First-principles data

[r2SCAN] rhombohedral W5Ta2 in No. 166: cell length a = 4.519 Å, c-axis length = 19.46 Å, crystal density = 18.54 g/cm³, ⟨d_NN⟩ = 2.735 Å
[r2SCAN-L] cubic AgHfF6 in No. 225: electronic density of states near the Fermi level (within about 0.2 eV) = 0.729 states/eV per atom
[r2SCAN] Ti3Cu4 in I4/mmm: volume = 14 Å³ per atom [observed: volume = 13.86 Å³/atom (diffraction)]
[r2SCAN] tetragonal Zr2Ti2O in No. 123: electronic density of states near the Fermi level (within about 0.2 eV) = 1.001 states/eV per atom
[r2SCAN] trigonal Ga2Zn2YLa in No. 164: electronic density of states near the Fermi level (within about 0.2 eV) = 0.442 states/eV per atom
[RS-DDH] C4H6O2 in P21/c: computed E_g (direct) = 9.357 eV
[PBEsol] tetragonal Ni3PtCa2P4 in No. 115: computed E_gap = 0.0 eV
[SG4] monoclinic Sc2GeO5 in No. 15 (remark: doubtful): hole conductivity effective mass (directional harmonic mean) = 2.744 m₀